{"formula": "SbS₂", "sg": "C2/m", "xc": "r²SCAN+D3(BJ)", "calculated band gap [eV]": 1.47}
{"formula": "CdZnSi2SbP3", "sg": "P1", "xc": "HSE06", "calculated band gap [eV]": 1.59}
{"formula": "Ba₂HgO₂Br₂", "sg": "C2/m", "xc": "MN15-L", "calculated band gap [eV]": 4.10}
{"formula": "anticotunnite Li₂O", "xc": "HSE06", "calculated band gap [eV]": 7.52, "measured": "Li2O (Fm-3m): band gap 8.0 eV"}